First-principles data

Within r2SCAN meta-GGA, Ba$_{2}$MoO$_{3}$F$_{4}$ [#9] is found to have a static dielectric constant κ of 14.4.
GaSnS$_{2}$ [#140] was studied in r2SCAN meta-GGA (remark: has imaginary modes), where its frequency of the most unstable phonon mode equals -67 1/cm and its maximum phonon frequency equals 373 1/cm.
tetragonal bismuth titanate was studied in r2SCAN meta-GGA, where its volume per atom equals 12.5 Å³/atom. When Bi4Ti3O12 (Fmmm) is measured, the volume is 12.97 Å³/atom (diffraction).
Holes in InMoO4F [C2/m] was studied in HSE06 + spin-orbit coupling (remark: The holes are so heavy that they may hop rather than move in bands, which the calculation assumes), where its thermoelectric power at 900 K and a carrier density of 1e+18 cm⁻³ equals 844 μV/K, its thermoelectric power at 900 K and a carrier density of 1e+19 cm⁻³ equals 646 μV/K, its thermoelectric power at 900 K and a carrier density of 1e+20 cm⁻³ equals 447 μV/K and its thermoelectric power at 900 K and a carrier density of 1e+21 cm⁻³ equals 249 μV/K.
Within r2SCAN+U, inverse spinel copper cobaltite [#74] (at a temperature of 300 K) is found to have a κ$_{L}$ along a of 45 W/m·K, a b-direction phonon thermal conductivity k$_{ph}$ of 42 W/m·K and a c-axis phonon thermal conductivity k$_{ph}$ of 40 W/m·K.
Electrons in ZnIn2GeN4 [I-42m] was studied in HSE06 + spin-orbit coupling, where its thermoelectric power at 300 K and a carrier density of 1e+18 cm⁻³ equals -242 μV/K, its thermoelectric power at 300 K and a carrier density of 1e+19 cm⁻³ equals -86 μV/K and its thermoelectric power at 300 K and a carrier density of 1e+20 cm⁻³ equals -24 μV/K.
Within r2SCAN meta-GGA, pyrite-type palladium pernitride (remark: without LO-TO splitting) is found to have a highest phonon wavenumber at q = 0 (without LO–TO splitting) of 1418 1/cm.
Within r2SCAN meta-GGA, CaSc$_{2}$Se$_{4}$ [#10] is found to have a dimensionless Fröhlich hole–LO-phonon coupling strength of 1.1 and a Frohlich parameter (electron) of 1.2.
Within r2SCAN + spin-orbit coupling, hole carriers in indium bismuthide (InBi) [#129] (remark: The undoped crystal's own electrons and holes change the coefficient by 10 μV/K or more up to 10²⁰ per cm³ at 300 K, up to 10²¹ at 600 K and up to 10²¹ at 900 K, and the second set's often at heavier doping and lower temperature too. Those values hang on the overlap, and on giving electrons and holes the same relaxation time. r2SCAN can close a real gap. HSE06 gives these bands no gap) is found to have a peak τ-scaled power factor σS²/τ at 300 K of 8.6 ×10¹⁰ W/(m K² s), a peak τ-scaled power factor σS²/τ at 600 K of 29 ×10¹⁰ W/(m K² s) and a peak τ-scaled power factor σS²/τ at 900 K of 53 ×10¹⁰ W/(m K² s).
Within r2SCAN meta-GGA, SrBON [#14] (at a temperature of 300 K) is found to have a κ$_{L}$ ∥ a (within one 100 nm grain) of 1.7 W/m·K, a b-axis κ$_{ph}$ within one 100 nm crystallite of 2.3 W/m·K and a lattice thermal conductivity along the c axis within a single 100 nm grain of 1.4 W/m·K.
cesium dithionate (Cs$_{2}$S$_{2}$O$_{6}$) [#186] was studied in r2SCAN meta-GGA, where its Cs root mean square displacement (1D RMSD) at 0 K equals 0.052 Å, its S root mean square displacement (1D RMSD) at 0 K equals 0.054 Å and its O root mean square displacement (1D RMSD) at 0 K equals 0.077 Å.
Negative charge carriers (e⁻) in BaCa$_{2}$MgSi$_{2}$O$_{8}$ [#164] was studied in r2SCAN + spin-orbit coupling, where its thermoelectric power at 900 K and a carrier density of 1e+18 cm⁻³ equals -542 μV/K, its thermoelectric power at 900 K and a carrier density of 1e+19 cm⁻³ equals -346 μV/K, its thermoelectric power at 900 K and a carrier density of 1e+20 cm⁻³ equals -168 μV/K and its thermoelectric power at 900 K and a carrier density of 1e+21 cm⁻³ equals -96 μV/K.
Within r2SCAN+rVV10, CsYbCoS3 [Cmcm] (at 300 K) is found to have a v$_{median}$ of heat carriers along the axis of largest κ of 1.2 km s⁻¹ and a median phonon scattering time for heat-carrying modes in the direction of best heat conduction of 11 ps.
Hole carriers in CaTe$_{2}$O$_{5}$ [#14] was studied in r2SCAN + spin-orbit coupling, where its thermoelectric power at 600 K and a carrier density of 1e+18 cm⁻³ equals 752 μV/K, its thermoelectric power at 600 K and a carrier density of 1e+19 cm⁻³ equals 554 μV/K, its thermoelectric power at 600 K and a carrier density of 1e+20 cm⁻³ equals 356 μV/K and its thermoelectric power at 600 K and a carrier density of 1e+21 cm⁻³ equals 163 μV/K.
PtSiS [#29] was studied in r2SCAN + spin-orbit coupling, where its intrinsic carrier concentration at 900 K equals 1.7e+16 cm⁻³.
AgCu$_{3}$In$_{4}$Te$_{8}$ [#1] was studied in HSE06 + spin-orbit coupling, where its intrinsic conductivity per unit relaxation time (σ/τ) at T = 600 K equals 0.0019 ×10¹⁸ per Ω m s and its intrinsic conductivity per unit relaxation time (σ/τ) at T = 900 K equals 0.038 ×10¹⁸ per Ω m s.
Within r2SCAN meta-GGA, Ba$_{2}$LaSbO$_{6}$ [#148] is found to have a volume per atom of 16.2 Å³/atom.
Within r2SCAN+U, Bi$_{2}$NiZrO$_{6}$ [#14] is found to have a Bi root mean square displacement (1D RMSD) at 0 K of 0.034 Å, a Ni root mean square displacement (1D RMSD) at 0 K of 0.040 Å, a Zr root mean square displacement (1D RMSD) at 0 K of 0.034 Å and an O root mean square displacement (1D RMSD) at 0 K of 0.060 Å.
Within r2SCAN meta-GGA, La3O4Br [Cmcm] (at 600 K) is found to have a κ$_{L}$ ∥ a (within one 100 nm grain) of 2.0 W/m·K, a b-axis κ$_{ph}$ within one 100 nm crystallite of 0.97 W/m·K and a lattice thermal conductivity along the c axis within a single 100 nm grain of 1.7 W/m·K.
Within r2SCAN + spin-orbit coupling, electrons in YAl3N4 [Cm] is found to have a thermoelectric power at 600 K and a carrier density of 1e+18 cm⁻³ of -425 μV/K, a thermoelectric power at 600 K and a carrier density of 1e+19 cm⁻³ of -233 μV/K and a thermoelectric power at 600 K and a carrier density of 1e+20 cm⁻³ of -82 μV/K.
Li$_{6}$CoCl$_{8}$ Suzuki phase was studied in r2SCAN+U, where its shortest Co–Cl distance equals 2.46 Å and its shortest Li–Cl distance equals 2.56 Å.
Within r2SCAN meta-GGA, stannite-type copper cadmium tin selenide (at a temperature of 300 K) is found to have a κ$_{L}$ along a of 5.8 W/m·K, a b-direction phonon thermal conductivity k$_{ph}$ of 5.8 W/m·K and a c-axis phonon thermal conductivity k$_{ph}$ of 4.9 W/m·K. Measurements on Cu2CdSnSe4 (I-42m) find a thermal conductivity of 1.01 W/(m K) and a thermal conductivity of 1.01 W/(m K) (stannite, 298 K).
BaH2SiP4O14 [P-1] (at 300 K) was studied in r2SCAN meta-GGA, where its κ$_{ph}$ equals 2.7 W/m·K, its lattice contribution to thermal conductivity in the isotopically pure limit equals 2.7 W/m·K, its lattice thermal conductivity κ$_{L}$ for 100 nm grains equals 2.3 W/m·K, its thermal diffusivity of the lattice equals 1.3 mm²/s, its volumetric heat capacity at constant volume equals 2.03 MJ/(m³ K) and its heat-capacity-weighted anharmonic phonon linewidth as a percentage of frequency equals 2.4.
ZnFe$_{2}$F$_{6}$ [#136] was studied in r2SCAN+U, where its Zn root mean square displacement (1D RMSD) at 0 K equals 0.042 Å, its Fe root mean square displacement (1D RMSD) at 0 K equals 0.043 Å and its F root mean square displacement (1D RMSD) at 0 K equals 0.064 Å.